Simulation summary

ordered Ga0.4Al0.6P0.6As0.4 in #8, -4.5% biaxial strain in the (100) plane
functional: PBE0@PBE
calculated smallest direct gap: 2.749 eV

Mg5CdO6 in #8
functional: HSE06
calculated smallest direct gap: 3.911 eV

diamond-cubic germanium
functional: HSE06
calculated smallest direct gap: 0.294 eV

ordered WSe1.5S0.5 in #8, +1.5% biaxial strain in the (100) plane
functional: HSE06@PBE
calculated smallest direct gap: 1.924 eV

GeBiInSe4, isolated sheet
functional: PBE
calculated smallest direct gap: 0.925 eV

Li2VNbO6 in #148, on the lattice of Li2TaNbO6
functional: revTPSS
remark: doubtful: a control may not isolate what it is meant to, or may not be quite as described
calculated smallest direct gap: 1.370 eV

ordered GaTe0.5Se0.5 in #160
functional: GW (G0W0@PBE)
calculated smallest direct gap: 0.821 eV
observed: GaTe0.5Se0.5 (alloy, monoclinic, C2/m): band gap = 1.8 eV (nanostructure, photoluminescence)

ordered Mg0.5Cd0.5Te in #156, at 8 GPa
functional: GW (G0W0@PBE)
calculated smallest direct gap: 2.821 eV

ordered Mg0.5Zn0.5SiO3 in #15, +2.25% shear strain between [100] and [010]
functional: r2SCAN
remark: doubtful: the cell may not be fully relaxed
calculated smallest direct gap: 4.857 eV

SrZrO2Te in #123
functional: r2SCAN+D3(BJ)
calculated smallest direct gap: 2.320 eV

TaVO5 in #11
functional: r2SCAN
calculated smallest direct gap: 2.037 eV

lithium bismuthate in #167
functional: PBE0@PBE
calculated smallest direct gap: 2.197 eV
observed: LiBiO3 (Pccn): optical gap = 1.7 eV (diffuse reflectance)

ordered Sc0.5Ga0.5N in #166
functional: HSE06
calculated smallest direct gap: 2.434 eV

tetragonal bismuth(III) oxybromide
functional: r2SCAN+D3(BJ)
calculated smallest direct gap: 2.771 eV
observed: smallest direct gap = 3.0 eV (293 K, optical absorption)

β-SnS in Cmcm, +1.6% uniaxial strain along [001], other dimensions held
functional: LDA
remark: doubtful
calculated smallest direct gap: 0.927 eV
observed: unstrained SnS (orthorhombic, Pnma): smallest direct gap = 1.3 eV (approximate)

ordered Sn1.5Ge1.5N4 in #166, +2.25% biaxial strain in the (0001) plane
functional: HSE06
calculated smallest direct gap: 1.853 eV

ordered In0.875Al0.125P0.875As0.125 in #6
functional: PBEsol
calculated smallest direct gap: 0.568 eV

theta-aluminum(III) oxide in #12
functional: PBE+D3
calculated smallest direct gap: 4.845 eV
observed: Al2O3 (α, R-3c): band gap = 8.8 eV (300 K)

KPtS6I in #149, +0.75% biaxial strain in the (10-10) plane
functional: PBEsol
remark: doubtful: the gap is so narrow that the bands may be crossed or inverted
calculated smallest direct gap: 0.187 eV

berndtite (stannic sulfide) in #164, +2% uniaxial strain along [1-100]
functional: HSE06
calculated smallest direct gap: 2.235 eV
observed: unstrained SnS2 (CdI2 type (C6), P-3m1): smallest direct gap = 2.88 eV (direct transition, optical absorption)

4H-SiC in P63mc
functional: PBEsol
calculated smallest direct gap: 3.244 eV
observed: SiC (3C, F-43m): smallest direct gap = 6.0 eV (298 K)

ordered Cd0.5Zn0.5F2 in #65, at 9 GPa
functional: GW (G0W0@PBE)
calculated smallest direct gap: 6.207 eV

hexagonal LiZnSb in P63mc
functional: HSE06@PBE
calculated smallest direct gap: 1.005 eV

vacancy-ordered double perovskite caesium hafnium chloride, on the lattice of Cs2GeCl6
functional: HSE06@PBE
calculated smallest direct gap: 5.798 eV
observed: unstrained Cs2HfCl6 (Fm-3m): optical gap = 5.6 eV (powder, photoluminescence excitation maximum of the intrinsic 375 nm emission)